ordered AlP$_{0.5}$As$_{0.5}$ (space group Pmn2$_{1}$) by DFT-PBEsol (remark: without LO-TO splitting) -> highest-frequency Γ mode without LO–TO splitting 426 cm^-1
Pt7Cu (space group Fm-3m) by DFT-PBEsol -> cell volume per atom 14.6 Å3/atom [observed: volume 14.77 Å³/atom (diffraction)]
ordered PdSe$_{0.75}$S$_{1.25}$ (space group R3), -0.8% (0001) biaxial strain by DFT-r2SCAN -> cell volume per atom 18.3 Å3/atom
L12 Fe3Pd (space group Pm-3m), at 3 GPa by DFT-PBEsol -> N(E) within ~0.2 eV of E$_{F}$ 1.065 states/eV per atom, mean carrier speed at the Fermi energy 2.886 10⁵ m/s, spin polarization near the Fermi level -75.77 %, maximum spin magnetic moment on a single atom 2.771 Bohr magnetons
In3GaN4 (space group R3m) by DFT-r2SCAN -> cell volume per atom 14.6 Å3/atom
FeBiSc$_{2}$O$_{6}$ (space group R3) by DFT-PBEsol -> maximum spin magnetic moment on a single atom 3.932 Bohr magnetons
ordered MoS$_{0.5}$Se$_{1.5}$ (space group P$\bar{3}$m1), ordered P$\bar{3}$m1 structure with 20% unlike-atom pairs by PET-OMAD-S+D3(BJ) (machine-learned potential) -> cell volume per atom 18.0 Å3/atom
cubic Ba2BiTaO6 (space group Fm-3m), +1% uniaxial strain along [111] by DFT-PBEsol -> electron band mass 0.67 m₀
Nb$_{2}$CO (space group R$\bar{3}$m), uniaxial strain ∥ [1$\bar{1}$00]: -1% by DFT-PBEsol -> cell volume per atom 11.2 Å3/atom
SnZnLi$_{2}$Se$_{4}$ (space group I$\bar{4}$), +1% (001) biaxial strain by DFT-PBE -> out-of-plane strain ε$_{⊥}$ for the (001) orientation -1.218 %
SnGeSb$_{2}$S$_{5}$ (space group R3m) by rev-vdW-DF2 -> cell volume per atom 24.0 Å3/atom
S (space group Pm$\bar{3}$m) by DFT-PBEsol -> bulk elastic modulus 99 GPa [observed: S (orthorhombic, Fddd): bulk modulus 7.7 GPa]
CoCs$_{3}$Br$_{5}$ (space group I4/mcm) by DFT (LDA) -> ΔH$_{f}$ -1.64 eV/atom
MoSeTe, two-dimensional (2D) nanosheet, uniaxial strain of +0.75% in the sheet plane, transverse to the shortest primitive vector by revPBE -> electron band mass 0.59 m₀
Cs2AuInBr6 (space group I4/mmm) by DFT-r2SCAN (remark: doubtful: it includes the strain energy of another functional's geometry) -> ΔH$_{f}$ -1.38 eV/atom
VKTeO$_{4}$ (space group P6$_{3}$) by PBE+U -> net magnetic moment μ 0.29 μB/atom
Ni$_{7}$Fe (space group C2/m) by DFT-PBE -> N(E) within ~0.2 eV of E$_{F}$ 1.191 states/eV per atom, spin polarization near the Fermi level -73.17 %, maximum spin magnetic moment on a single atom 2.937 Bohr magnetons
Se (space group P3121) by DFT (LDA) (remark: doubtful: the gap is so narrow that the bands may be inverted) -> electron band mass 0.05 m₀
FeBi$_{2}$ScO$_{6}$ (space group R3) by PET-OMat-S (machine-learned potential) -> lowest Γ-point phonon frequency excluding acoustic modes (imaginary reported as negative) 81.72 cm^-1
GaAu$_{2}$Gd$_{2}$P (space group P$\bar{6}$m2), 6 GPa by PET-OMat-S (machine-learned potential) -> cell volume per atom 20.1 Å3/atom
Bi$_{2}$Al$_{4}$AsSb (space group P$\bar{4}$2m) by DFT (LDA) -> bulk elastic modulus 55 GPa
Al$_{2}$PdLi (space group Fm$\bar{3}$m) by DFT (LDA) -> N(E) within ~0.2 eV of E$_{F}$ 0.221 states/eV per atom, mean carrier speed at the Fermi energy 10.75 10⁵ m/s
AlCuCo (space group P3m1) by SevenNet-0 (machine-learned potential) -> lowest Γ-point phonon frequency excluding acoustic modes (imaginary reported as negative) 111.2 cm^-1
InTe (space group P63/mmc), -3.6% biaxial strain in the (0001) plane by PBEsol+D3(BJ) -> strain energy 19.94 meV/atom, mean in-plane stress σ$_{∥}$ (positive = tensile) -2.834 GPa
PtSnHfSe$_{6}$ (space group P3m1), uniaxial strain ∥ [1$\bar{1}$00]: -1% by SevenNet-0+D3(BJ) (machine-learned potential) -> strain energy 0.482 meV/atom, axial stress under uniaxial loading (tensile positive) -0.650 GPa
ReWO$_{6}$, two-dimensional (2D) nanosheet by PET-MAD-S 1.6 (machine-learned potential) -> lowest Γ-point phonon frequency excluding acoustic modes (imaginary reported as negative) 54.14 cm^-1
Te$_{2}$V$_{2}$O$_{9}$ (space group Fdd2), +1% (001) biaxial strain by PET-MAD-S 1.6 (machine-learned potential) -> strain energy 0.664 meV/atom, mean in-plane stress σ$_{∥}$ (positive = tensile) 0.769 GPa
AlFeF$_{5}$ (space group Immm) by DFT-PBEsol -> maximum spin magnetic moment on a single atom 3.313 Bohr magnetons
ordered InTe$_{0.5}$Se$_{0.5}$ (space group R3m) by PBE+D3(BJ) (remark: without LO-TO splitting) -> highest-frequency Γ mode without LO–TO splitting 210 cm^-1
GaS, two-dimensional (2D) nanosheet, uniaxial strain of +1.5% in the sheet plane, transverse to the shortest primitive vector by DFT-PBEsol -> thickness between the outermost atoms 4.596 angstrom, longest Ga–neighbour distance in the first coordination sphere 2.435 angstrom, in-plane lateral strain -0.348 %
LiNi3Cu3Sn (space group Amm2) by DFT-r2SCAN -> ΔH$_{f}$ -0.02 eV/atom
MgHgZnTe3 (space group Imm2), -2% uniaxial strain along [010] by DFT (LDA) -> hole effective mass m$_{h}$* harmonically averaged over directions 0.152 m₀